Benchmark for Cu5O4(PO4)2 (P21/c)

### Volume
| source | value | notes |
|---|---|---|
| r2SCAN meta-GGA | 10.67 Å³/atom | calculated |
| lab | 11.51 Å³/atom | diffraction |